According to r²SCAN0, Mg<sub>16</sub>ThSi<sub>7</sub>O<sub>32</sub> in P-43m, no. 215 has a volume of 10 Å3/atom.

At the r²SCAN+rVV10 level, PbTiO<sub>4</sub> (lead titanium oxide) in C2/c, no. 15 shows a volume of 11 Å3/atom.

At the r²SCAN+rVV10 level, Rh<sub>6</sub>RuTe<sub>8</sub> (rhodium ruthenium telluride) in P-3m1, no. 164 shows a formation energy per atom of -0.3 eV/atom.

At the r²SCAN+rVV10 level, La<sub>2</sub>Te<sub>3</sub> (lanthanum telluride) in Fddd, no. 70 shows a bulk modulus K of 28 GPa.

According to r²SCAN, Ca<sub>2</sub>TaN<sub>3</sub> (calcium tantalum nitride) in Cmc2<sub>1</sub>, no. 36 has a bulk modulus K of 95 GPa.

According to r²SCAN+rVV10, Rb2Na in P63/mmc has a ρ of 1.48 g/cm3, a ΔE vs. competing phases of 63 meV atom⁻¹, an energy of cohesion of 0.87 eV/atom and a DOS at the Fermi level of 0.71 per eV per atom.

At the r²SCAN level, LiCuMgSe<sub>2</sub> (lithium copper magnesium selenide) in P3m1, no. 156 shows a formation energy per atom of -1.0 eV/atom.

According to HSE06, Ta<sub>2</sub>O<sub>5</sub> (tantalum oxide) in Pmmn, no. 59 has a calculated smallest direct band-gap energy E<sub>g</sub>,dir of 4.52 eV and a bandgap calculated with spin–orbit coupling (SOC) of 3.85 eV. Experiment gives Ta2O5 (Amm2) a band gap of 4.0 eV (powder, diffuse reflectance). Experiment gives Ta2O5 (phase not stated) a band gap of 4.0 eV (n-type).

According to r²SCAN+U, PdCrO<sub>4</sub> (palladium chromium oxide) in C2/c, no. 15 has a calculated smallest direct band-gap energy E<sub>g</sub>,dir of 1.33 eV.

According to HSE06, La<sub>2</sub>Pd<sub>2</sub>S<sub>5</sub> (lanthanum palladium sulfide) in P4<sub>2</sub>/m, no. 84 has a calculated smallest direct band-gap energy E<sub>g</sub>,dir of 2.08 eV.

At the r²SCAN+rVV10 level, Gd<sub>2</sub>GeO<sub>5</sub> in P2<sub>1</sub>/c, no. 14 (remark: the magnetic order is undecided) shows a maximum atomic magnetic moment μ<sub>max</sub> of 6.86 μB, a saturation magnetic polarisation J<sub>s</sub> of 0.38 T and an energy change from FM to the most stable non-FM ordering of -2 meV per magnetic atom.

At the r²SCAN+rVV10 level, the (211) surface of Ba2PdHfO6 in Fm-3m shows an E<sub>surf</sub> of 1.9 J/m².

At the r²SCAN level, intermetallic Cu<sub>3</sub>Tl<sub>2</sub>Sn in P6/mmm, no. 191 shows a bulk modulus K of 67 GPa.

According to r²SCAN, Al in P6<sub>3</sub>/mmc, no. 194 (face: (1 0 5)) has an average surface energy γ<sub>avg</sub> of the Wulff particle of 0.98 J/m², a surface area fraction of the dominant form on the equilibrium crystal shape of 37 %, an ECS flatness of 1.01, an elongation of the equilibrium crystal shape of 1, a sphericity Ψ of the equilibrium particle shape of 0.93 and an energy of formation for a particle 5 nanometres in size of 0.131 eV/atom. As measured, Al (Fm-3m) has a mean surface energy of 1.1 J/m² (300 K, approximate).

According to r²SCAN, monoclinic Nb<sub>12</sub>WO<sub>33</sub> has a volume of 14 Å3/atom.

According to r²SCAN, tetragonal Mn2YB2C in I4/mmm has a calculated band gap of 0.0 eV.

According to HSE06 with spin-orbit coupling where it matters, at 300 K, ordered Mg<sub>0.125</sub>Cd<sub>0.875</sub>Te in F-43m, no. 216 has a valence-band DOS effective mass m<sub>d</sub>* from HSE06 of 0.86 m_e.

At the r²SCAN level, Cd<sub>2</sub>AlPaO<sub>6</sub> (cadmium aluminum protactinium oxide) in P2<sub>1</sub>/c, no. 14 shows a volume of 12 Å3/atom.

According to r²SCAN+U, BaSr11Fe8O24 in C2/m has a ρ of 5.20 g/cm3 and a ΔE vs. competing phases of 12 meV atom⁻¹.

According to r²SCAN, Sr3Sc2O6 in I4/mmm has a bulk modulus K of 113 GPa.

At the r²SCAN level, a (102)-oriented surface of Sr<sub>11</sub>P<sub>6</sub>O<sub>2</sub> in P-4m2, no. 115 (remark: perhaps lowered by a distortion) shows an E<sub>surf</sub> of 0.7 J/m².

At the r²SCAN level, a (10-1)-oriented surface of MgTa<sub>2</sub>C<sub>3</sub> (magnesium tantalum carbide) in C2/m, no. 12 shows an E<sub>surf</sub> of 1.4 J/m².

At the r²SCAN level, intermetallic Pd<sub>4</sub>GaAl<sub>4</sub> in R-3m, no. 166 shows a formation energy per atom of -0.8 eV/atom.

At the r²SCAN+rVV10 level, GdAg<sub>14</sub>Cd<sub>6</sub>GaSn<sub>6</sub>Te<sub>14</sub>Se<sub>14</sub> in P1, no. 1 shows a formation energy per atom of -0.3 eV/atom.